Computed values

[GGA-PBEsol] monoclinic Ca2BiNbO6 in No. 12, ε = -3% along [010], all other strain components zero: hole mass (harmonic mean over directions) = 0.513 m_e, energy relative to the unstrained cell = 9.193 meV/atom, uniaxial stress, positive in tension = -6.805 GPa
[MACE-MPA-0 (machine-learned potential)] tetragonal Cu2CdO4 in No. 88, (001) plane strained biaxially by -1.5%: energy relative to the unstrained cell = 3.039 meV/atom, mean in-plane stress, positive in tension = -2.979 GPa
[r²SCAN] cubic Ba2MgMoO6 in No. 225: calculated smallest direct gap = 2.530 eV; vs observed: band gap = 2.7 eV (powder, diffuse reflectance)
[HSE06] Cr7S8 in C2/m (remark: not the ground state): largest spin moment on one atom = 3.286 μB
[r²SCAN] rhombohedral ordered Ni3Si0.5Ge0.5 in No. 166, uniaxial strain ε = +0.5% along [0001]: volume = 10.8 Å³ per atom
[OFR2] B2 NiMn: volume = 12.0 Å³ per atom; vs observed: volume = 13.23 Å³/atom (diffraction)
[CHGNet 0.3.0 (machine-learned potential)] monoclinic lanthanum zirconium oxide in No. 12: shear modulus (Hill average) = 20.53 GPa, Young's modulus (Hill average) = 57.57 GPa, Poisson's ratio (Hill average) = 0.402, longitudinal speed of sound in a polycrystal = 5.203 km/s, transverse speed of sound in a polycrystal = 2.107 km/s, elastic Debye temperature = 267.7 K; vs observed: La2Zr2O7 (Fd-3m): Young's modulus = 236.2 GPa (polycrystal, 95.5% dense, pulse-echo), longitudinal speed of sound = 6.371 km/s (polycrystal, 98.75% dense, ultrasonic reflection), transverse speed of sound = 3.72 km/s (polycrystal, 98.75% dense, ultrasonic reflection); La2Zr2O7 (pyrochlore, Fd-3m): shear modulus = 94.2 GPa (ceramic, 298 K, fully dense value, ultrasonic pulse-echo), Poisson's ratio = 0.268 (298 K, ultrasonic pulse-echo)
[rVV10] orthorhombic Fe7Pd in No. 47: density of states within about 0.2 eV of the Fermi level = 0.970 states/eV per atom, spin polarisation near the Fermi level = -21.82 %, shear modulus (Hill average) = 65.36 GPa, Young's modulus (Hill average) = 172.9 GPa, largest spin moment on one atom = 2.854 μB, magnetocrystalline anisotropy (positive for an easy axis) = 0.014 meV/atom
[SG4] trigonal BaSrAl4O8 in No. 162: hole mass (harmonic mean over directions) = 2.202 m_e, shear modulus (Hill average) = 49.75 GPa, Young's modulus (Hill average) = 128.3 GPa, elastic constant C11 = 188.6 GPa, elastic constant C12 = 90.41 GPa
[r2SCAN-L] orthorhombic elemental chlorine in No. 61, at 8 GPa: hole mass (harmonic mean over directions) = 1.872 m_e
[r²SCAN] monoclinic LaAlSiO5 in No. 15: formation energy = -3.46 eV per atom
[r²SCAN] monoclinic Hf2Co3Ni4 in No. 12, (010) plane strained biaxially by -0.8%: lattice constant a = 4.560 Å, lattice constant b = 8.144 Å, lattice constant c = 6.264 Å, density = 11.42 g/cm³, mean distance to the nearest neighbour = 2.408 Å, shortest distance from Ni to its first shell of neighbours = 2.360 Å
[M06-SX] trigonal VPt4S3Se7 in No. 156: largest spin moment on one atom = 1.508 μB
[BEEF-vdW] rhombohedral hexalithium uranate in No. 166, uniaxial strain ε = +1% along [1-100]: volume = 11.8 Å³ per atom; vs observed: unstrained Li6UO6 (R-3m): volume = 11.35 Å³/atom (diffraction)
[HSE06] ZnSiO3 in R-3c: calculated band gap = 5.79 eV
[r²SCAN] MgZr2ScRu2 in I4/mmm: calculated band gap = 0.00 eV